Computed values

* YCu3B2 in P6/mmm: r2SCAN volume 11.9 Å³ per atom
* NaNbO2 in P63/mmc: PBEsol volume 10.8 Å³ per atom [expt.: volume 11.01 Å³/atom (diffraction)]
* MgScCuSn in F-43m: PBEsol volume 18.7 Å³ per atom
* WMoSn in I4/mmm, at 1.5 GPa: OFR2 volume 18.3 Å³ per atom
* InBNP in P3m1, at 5 GPa: r2SCAN volume 13.4 Å³ per atom
* VAu4 in C2/m: r2SCAN volume 17.0 Å³ per atom
* Mg2BiS in R-3m: AM05 volume 22.5 Å³ per atom
* Ba5SSe4 in Immm: PET-OMat-S (machine-learned potential) volume 36.6 Å³ per atom
* tungsten diarsenide (WAs2) in C2/m, +1% biaxial strain in the (001) plane: HSE06 volume 16.9 Å³ per atom
* VRuAuZn in F-43m: r2SCAN volume 14.5 Å³ per atom
* Ba2ZrSnO6 in Fm-3m: r2SCAN volume 14.5 Å³ per atom
* In2SbAsS6 in Pmn21: PET-OMAD-S (machine-learned potential) volume 23.2 Å³ per atom
* InGa2B2Bi5 in R3m: BEEF-vdW volume 30.5 Å³ per atom
* In3Al2P3As2 in Imm2, -2% biaxial strain in the (001) plane: PET-MAD-S 1.6 (machine-learned potential) volume 24.0 Å³ per atom
* Te3SeO8 in C2, at 4 GPa: HSE06 volume 13.7 Å³ per atom [expt.: Te3SeO8 (P-1) at ambient pressure: volume 14.64 Å³/atom (diffraction)]
* HfZrTiTe5S in P1: rVV10 volume 29.3 Å³ per atom